Simulation summary

Compound, Space group, Theory, Remark, Result, expt.
orthorhombic YAu3In, No. 59, r2SCAN, -, In 5p PDOS per atom integrated over occupied states 2.4; centre of gravity of the occupied In 5p states with respect to the Fermi energy -3.34 eV, -
orthorhombic VRh, No. 65, r2SCAN, -, V 3d projected DOS at the Fermi level (states/eV per V atom) 0.62; Rh 4d projected DOS at the Fermi level (states/eV per Rh atom) 0.19, -
monoclinic ordered Ca3Sb1.5P0.5, No. 14, r2SCAN+rVV10, -, "hole mass 17° off the c-axis 0.59 m_e; m*_h,b 1.4 m_e; hole mass 17° off the bc-plane normal 2.9 m_e", -
tetragonal Ca8As5H, No. 82, r2SCAN+rVV10, -, d_NN(Ca–As) 2.88 Å; d_NN(Ca–H) 2.91 Å, -
orthorhombic MgPd2P, No. 62, r2SCAN, -, Pd 4d projected DOS at the Fermi level (states/eV per Pd atom) 0.21; P 3p projected DOS at the Fermi level (states/eV per P atom) 0.35, -
orthorhombic CuAl, No. 51, r2SCAN, -, main component V_zz of the EFG tensor at Cu -0.53 ×10²¹ V/m²; EFG asymmetry parameter η at the Cu site 0.57; size of the Cu NMR quadrupolar coupling C_Q 2.83 MHz; position of the highest-frequency peak in the copper NQR spectrum 1.49 MHz; main component V_zz of the EFG tensor at Al -0.42 ×10²¹ V/m²; EFG asymmetry parameter η at the Al site 0.71, -
orthorhombic K2ZnSe2, No. 72, r2SCAN+rVV10, -, main component V_zz of the EFG tensor at K -1.09 ×10²¹ V/m²; EFG asymmetry parameter η at the K site 0.71; size of the K NMR quadrupolar coupling C_Q 1.59 MHz; position of the highest-frequency peak in the potassium NQR spectrum 0.860 MHz; main component V_zz of the EFG tensor at Zn -0.81 ×10²¹ V/m²; EFG asymmetry parameter η at the Zn site 0.69, -
trigonal LiGaHfBr6, No. 163, r2SCAN, -, "E_g (r2SCAN, no SOC) 2.24 eV", -
orthorhombic Y4PtCu3, No. 25, r2SCAN, -, Y 4d PDOS per atom integrated over occupied states 2.1; centre of gravity of the occupied Y 4d states with respect to the Fermi energy -2.10 eV; Pt 5d PDOS per atom integrated over occupied states 9.0; centre of gravity of the occupied Pt 5d states with respect to the Fermi energy -3.70 eV; Cu 3d PDOS per atom integrated over occupied states 9.7; centre of gravity of the occupied Cu 3d states with respect to the Fermi energy -3.34 eV, -
trigonal Cs3PuNb2O8, No. 164, r2SCAN+U, -, main component V_zz of the EFG tensor at Nb -0.68 ×10²¹ V/m²; EFG asymmetry parameter η at the Nb site 0.02; size of the Nb NMR quadrupolar coupling C_Q 5.25 MHz; position of the highest-frequency peak in the niobium NQR spectrum 0.876 MHz, -
BaThBr6, Pmma, r2SCAN+rVV10, -, d_NN(Th–Br) 3.03 Å; d_NN(Ba–Br) 3.26 Å, -
rhombohedral Sc4Ru3Pt, No. 166, r2SCAN, -, incompressibility 155 GPa, -
monoclinic C12H4Cl4S4, No. 14, r2SCAN+rVV10, -, ΔE(VB1–VB2) 0.00 eV, -
triclinic C10H9ClN2O, No. 2, r2SCAN+rVV10, -, bandgap pressure coefficient α_P -136 meV/GPa; theoretical ∂E_g/∂(ln V) 1.64 eV; theoretical change in the smallest direct energy gap per unit volumetric strain 1.58 eV; hydrostatic bulk modulus 12.1 GPa, -
monoclinic CsTlCuCl4, No. 11, r2SCAN+rVV10, -, theoretical lowest direct bandgap 0.76 eV; theoretical E_gap with SO coupling 0.74 eV, -
orthorhombic HfCu5Zn7, No. 44, r2SCAN, -, λ_dip (reflectance) 400 nm; reflectivity at the dip 46 %, -
monoclinic La8CoRuIr2, No. 10, r2SCAN, -, d_NN(La–Co) 2.76 Å; d_NN(La–Ru) 2.82 Å; d_NN(La–Ir) 2.85 Å, -
tetragonal CaSc2Pt2, No. 139, r2SCAN, -, volume 22.4 A^3/atom, -
orthorhombic Y2InSe, No. 63, r2SCAN+rVV10, -, "ε″ (interband, 3 eV) 5.5; ε″ (interband, 5 eV) 9.1", -
perovskite GdTiO3, -, r2SCAN+U, -, average Gd Bader charge 2.13 e; average Ti Bader charge 2.04 e; average O Bader charge -1.39 e, -
NaCu4O(PO4)2Cl, P21/c, r2SCAN, -, d_NN(P–O) 1.52 Å; d_NN(Cu–O) 1.83 Å; d_NN(Na–O) 2.26 Å; d_NN(Cu–Cl) 2.41 Å, -
tetragonal IrZnSn, No. 129, r2SCAN, -, Ir 5d PDOS per atom integrated over occupied states 8.3; centre of gravity of the occupied Ir 5d states with respect to the Fermi energy -2.99 eV; Zn 3d PDOS per atom integrated over occupied states 10; centre of gravity of the occupied Zn 3d states with respect to the Fermi energy -7.42 eV; Sn 5s PDOS per atom integrated over occupied states 1.6; centre of gravity of the occupied Sn 5s states with respect to the Fermi energy -7.58 eV, -
monoclinic Cs2Tb2HfTe6, No. 12, HSE06, 4f levels left out, theoretical lowest direct bandgap 2.08 eV; theoretical E_gap with SO coupling 1.14 eV; theoretical direct band gap with SOC 1.71 eV, -
monoclinic Sr5Cu2Zn5, No. 12, r2SCAN, -, Cu 3d PDOS per atom integrated over occupied states 9.9; centre of gravity of the occupied Cu 3d states with respect to the Fermi energy -3.09 eV; Zn 3d PDOS per atom integrated over occupied states 10; centre of gravity of the occupied Zn 3d states with respect to the Fermi energy -7.41 eV, -
Mg6MnO8, Fm-3m, r2SCAN+U, -, Mn 3d PDOS per atom integrated over occupied states 4.8; mean energy of the filled manganese 3d states measured from the valence band edge -3.15 eV; O 2p PDOS per atom integrated over occupied states 5.4; mean energy of the filled oxygen 2p states measured from the valence band edge -1.89 eV, -
orthorhombic Li5TiCl8, No. 65, r2SCAN+U, -, conduction-band effective mass 31.00 m_e, -
rhombohedral Ca2Fe2Ni15, No. 166, r2SCAN, -, ρλ along the worst axis 16.3 ×10⁻¹⁶ Ω m²; spin polarization of the current 65 %, -
monoclinic V6Cr2Ga, No. 12, r2SCAN, -, elastic constant C46 6.2 GPa, -
tetragonal Sr2Ni4Ga3Sn, No. 115, r2SCAN, -, "ε″ (interband, 0.5 eV) 80; ε″ (interband, 0.75 eV) 51; ε″ (interband, 1 eV) 35; ε″ (interband, 1.25 eV) 26; ε″ (interband, 1.5 eV) 20; ε″ (interband, 2 eV) 12", -
orthorhombic aluminium oxychloride, No. 59, r2SCAN+rVV10, -, "m*_h,b 0.87 m_e; effective mass of holes in the a direction 3.0 m_e; effective hole mass along the crystallographic c axis 14 m_e", -
monoclinic C3H5N2NaO4S, No. 14, r2SCAN+rVV10, -, mean Na Bader volume 8.3 Å^3; mean C Bader volume 9.9 Å^3; mean O Bader volume 18.0 Å^3; mean N Bader volume 13.5 Å^3; mean H Bader volume 3.4 Å^3; mean S Bader volume 4.9 Å^3, -
monoclinic vanadium(III) oxide, No. 15, r2SCAN+U, -, rigidity modulus 97.6 GPa; Young's modulus E 254 GPa; Poisson's ratio 0.30; ρ 4.91 g/cm^3; hydrostatic bulk modulus 215 GPa; A^U 0.17, "V2O3 (R-3c): density = 4.85 g/cm³, bulk modulus = 197 GPa (powder, synchrotron X-ray diffraction in helium to 18.9 GPa); V2O3 (α-Al2O3 type (trigonal), R-3c): shear modulus = 80.18 GPa (single crystal, 273 K, Hill average, ultrasonic pulse), Poisson's ratio = 0.294 (single crystal, 298 K, Hill average, ultrasonic pulse)"